First-principles data

crystal	symmetry	system	functional	remark	result	experiment
lithium hydrogen carbonate	#9	-	HSE06 hybrid DFT	-	calculated energy gap 7.67 eV	-
GdCuZnP2	P3m1	-	r2SCAN meta-GGA	-	E_f -0.89 eV/atom	-
CaZnSn	#186	-	DFT (PBE)	-	energy above the convex hull of competing phases -58 meV/atom	-
ZrMn6Sn4Ge2	#191	-	r2SCAN meta-GGA	-	volume per atom 17.0 A^3/atom	-
ErCrTeO6	#163	-	r2SCAN+U	4f moments left out	maximum local moment m_max 2.42 μ_B; Js 0.00 T; lowest energy among non-FM spin configurations, referenced to FM -6 meV per magnetic atom	-
monoclinic europium orthoniobate	-	-	r2SCAN meta-GGA	-	E_f -3.16 eV/atom	-
SnGe5Te3	#156	-	r2SCAN+rVV10	-	ρ 5.80 g/cm3; energy above the convex hull of competing phases 94 meV/atom; cohesive energy of the solid 3.47 eV/atom; N(EF) 0.12 per eV per atom	-
MnCrF5	#15	transition: Curie	r2SCAN+U fit to orders	-	paramagnetic Curie temperature θp by total-energy mapping of magnetic orders 16 K	MnCrF5 (phase not stated): Curie-Weiss temperature -16 K (magnetic susceptibility)
AgIn2AsSe2	I-4m2	-	r2SCAN+rVV10	-	volume per atom 27.8 A^3/atom	-
KMnGeO4	#62	-	r2SCAN+U+rVV10	-	net spin moment 0.57 μB per atom	-
WMn2B4	#71	-	DFT (PBE)	-	net spin moment 0.49 μB per atom	-
Ba3Mn2Sb2F4	I4/mmm	-	DFT (PBE)	-	net spin moment 0.00 μB per atom	-
AgLa2CoO6	P21/c	-	DFT (PBE)	-	volume per atom 13.1 A^3/atom	-
UOs	#194	-	r2SCAN meta-GGA	-	E_f -0.15 eV/atom	-
K2Na4(O2)3	#187	-	HSE06 hybrid DFT	-	calculated energy gap 3.49 eV	-
Cs3Mn2F9	#5	-	r2SCAN+U+rVV10	the magnetic order is undecided	maximum local moment m_max 3.21 μ_B; Js 0.37 T; lowest energy among non-FM spin configurations, referenced to FM 0.0 meV per magnetic atom	-
BaPb2(PF6)F5	#65	-	r2SCAN+rVV10	-	E_f -3.08 eV/atom	-
Ca2AuSb	#225	-	DFT (PBE)	-	ρ 6.21 g/cm3; energy above the convex hull of competing phases -16 meV/atom; cohesive energy of the solid 3.31 eV/atom	-
Ba2VWO6	Fm-3m	-	HSE06 hybrid DFT	-	ρ 7.56 g/cm3	-
LuYNCl3	P21/m	-	HSE06 hybrid DFT	-	net spin moment 0.00 μB per atom	-
RbBaTl4	#191	-	r2SCAN meta-GGA	-	net spin moment 0.00 μB per atom	-
Ba4CrF10	#2	-	r2SCAN+U	-	ρ 5.04 g/cm3	-
MgNiSi	#63	-	r2SCAN meta-GGA	-	volume per atom 13.3 A^3/atom	-
Fr2TiSi3O9	P63/m	-	r2SCANh	-	volume per atom 14.8 A^3/atom	-
CeRu2Si2	#139	-	DFT (PBE)	-	maximum local moment m_max 0.46 μ_B; Js 0.00 T; absolute spin polarisation at the Fermi level 0.0 %; lowest energy among non-FM spin configurations, referenced to FM -3 meV per magnetic atom	-
Mn2SnSe2S2	#65	-	r2SCAN meta-GGA	-	net spin moment 0.00 μB per atom	-
Li2ZnBe2Se4	#115	-	r2SCANh	-	calculated Eg (direct) 3.36 eV; ρ 4.17 g/cm3	-
Mn5SiB2	#140	-	r2SCAN meta-GGA	-	net spin moment 1.21 μB per atom	saturation moment per atom 0.7662 μB (polycrystal, 5 K, SQUID magnetometry)
KSc(CO3)2	#148	-	HSE06 hybrid DFT	without LO-TO splitting	maximum zone-center phonon frequency (no LO-TO splitting) 1467 cm-1	-
CaNiSi2O6	#15	-	r2SCAN meta-GGA	-	volume per atom 10.9 A^3/atom	volume 10.88 Å³/atom (diffraction)
Cs5SeI3	#193	-	r2SCAN+rVV10	-	volume per atom 52.7 A^3/atom	-
CsCu2IBr2	#6	-	r2SCAN+rVV10	-	volume per atom 29.8 A^3/atom	-